DFT results

crystal & space group & case & theory & result & lab value \\
\hline
Ca3Al3Si2NbO14 & P321 & - & PBEsol & shear modulus (Hill average) 44.16 GPa; Young's modulus (Hill average) 116.7 GPa; elastic constant C11 150.1 GPa; elastic constant C12 76.03 GPa; elastic constant C13 77.73 GPa; elastic constant C33 235.6 GPa & - \\
SrCaNb$_2$B$_8$ & Immm, no. 71 & - & PET-OMat-S (machine-learned potential) & shear modulus (Hill average) 163.1 GPa; Young's modulus (Hill average) 375.8 GPa; Poisson's ratio (Hill average) 0.152; longitudinal speed of sound in a polycrystal 8.857 km/s; transverse speed of sound in a polycrystal 5.675 km/s; elastic Debye temperature 836.4 K & - \\
CdHgSSe & R3m, no. 160 & - & Stillinger-Weber (force field) & shear modulus (Hill average) 27.94 GPa; Young's modulus (Hill average) 72.37 GPa; elastic constant C11 99.14 GPa; elastic constant C12 39.69 GPa; elastic constant C13 37.31 GPa; elastic constant C33 103.3 GPa & - \\
Be$_2$Si$_2$AsP$_3$ & C2, no. 5 & - & PET-OMat-S (machine-learned potential) & shear modulus (Hill average) 64.03 GPa; Young's modulus (Hill average) 154.4 GPa; highest zone-centre vibration of the computed cell 584.4 cm⁻¹; energy of mixing from BeSiP2 and BeSiAs2 in the I-42d structure 4.595 meV/atom; Poisson's ratio (Hill average) 0.206; longitudinal speed of sound in a polycrystal 7.749 km/s & - \\
SrMgIn$_2$ & Fm-3m, no. 225 & - & SevenNet-0 (machine-learned potential) & shear modulus (Hill average) 1.53 GPa; Young's modulus (Hill average) 4.53 GPa; elastic constant C11 38.94 GPa; elastic constant C12 32.16 GPa; elastic constant C44 0.84 GPa; Poisson's ratio (Hill average) 0.478 & - \\
Be2Mg2SeTe3 & P-4m2 & - & PBEsol & shear modulus (Hill average) 18.37 GPa; Young's modulus (Hill average) 49.01 GPa; elastic constant C11 83.15 GPa; elastic constant C12 21.10 GPa; elastic constant C13 38.97 GPa & - \\
W$_3$Cr & Pm-3n, no. 223 & - & PBEsol & shear modulus (Hill average) 149.3 GPa; Young's modulus (Hill average) 385.9 GPa; elastic constant C11 639.2 GPa; elastic constant C12 145.4 GPa; elastic constant C44 105.3 GPa; Poisson's ratio (Hill average) 0.293 & - \\
CaScZn$_4$ & Pmmm, no. 47 & - & PET-MAD-S 1.6 (machine-learned potential) & shear modulus (Hill average) 35.22 GPa; Young's modulus (Hill average) 88.37 GPa; Poisson's ratio (Hill average) 0.255; longitudinal speed of sound in a polycrystal 4.569 km/s; transverse speed of sound in a polycrystal 2.622 km/s; elastic Debye temperature 326.5 K & - \\
Ta$_3$Ga$_2$ & P4/mbm, no. 127 & - & PET-OMAD-S (machine-learned potential) & shear modulus (Hill average) 102.4 GPa; Young's modulus (Hill average) 259.2 GPa; elastic constant C11 305.1 GPa; elastic constant C12 133.8 GPa; elastic constant C13 128.1 GPa; elastic constant C33 272.4 GPa & - \\
Sr2MgSe3 & P-3m1 & - & PET-OMat-S (machine-learned potential) & shear modulus (Hill average) 24.94 GPa; Young's modulus (Hill average) 63.29 GPa; elastic constant C11 74.09 GPa; elastic constant C12 32.17 GPa; elastic constant C13 29.81 GPa; elastic constant C33 79.17 GPa & - \\
Ti$_2$TaVC$_2$ & Cm, no. 8 & - & PET-OMat-S (machine-learned potential) & shear modulus (Hill average) 50.54 GPa; Young's modulus (Hill average) 138.2 GPa; Poisson's ratio (Hill average) 0.367; longitudinal speed of sound in a polycrystal 5.642 km/s; transverse speed of sound in a polycrystal 2.587 km/s; elastic Debye temperature 370.2 K & - \\
HfTaNbCu & F-43m, no. 216 & - & SevenNet-l3i5 (machine-learned potential) & shear modulus (Hill average) 18.67 GPa; Young's modulus (Hill average) 53.55 GPa; elastic constant C11 135.3 GPa; elastic constant C12 134.1 GPa; elastic constant C44 59.25 GPa; Poisson's ratio (Hill average) 0.434 & - \\
chalcopyrite CuInSe2 & I-42d & - & PBEsol & shear modulus (Hill average) 22.49 GPa; Young's modulus (Hill average) 60.29 GPa; elastic constant C11 80.51 GPa; elastic constant C12 54.00 GPa; elastic constant C13 54.14 GPa; elastic constant C33 81.32 GPa & shear modulus 21.81 GPa (polycrystal, 295 K, from pulse-echo speeds of sound), Young's modulus 68.8 GPa (chalcopyrite, ultrasound) \\
NaH3N3C3O3Cl & R3m & - & PBEsol & shear modulus (Hill average) 2.98 GPa; Young's modulus (Hill average) 8.37 GPa; elastic constant C11 39.69 GPa; elastic constant C12 27.86 GPa; elastic constant C13 6.51 GPa & - \\
MgAgAs-type LuNiSb & - & at 4 gigapascals & PBEsol & shear modulus (Hill average) 74.14 GPa; Young's modulus (Hill average) 185.7 GPa; elastic constant C11 241.4 GPa; elastic constant C12 66.75 GPa; elastic constant C44 66.47 GPa & - \\
Ta$_3$Ga & Pm-3n, no. 223 & - & PET-OMAD-S (machine-learned potential) & shear modulus (Hill average) 67.19 GPa; Young's modulus (Hill average) 178.9 GPa; elastic constant C11 323.4 GPa; elastic constant C12 103.4 GPa; elastic constant C44 47.76 GPa; Poisson's ratio (Hill average) 0.331 & - \\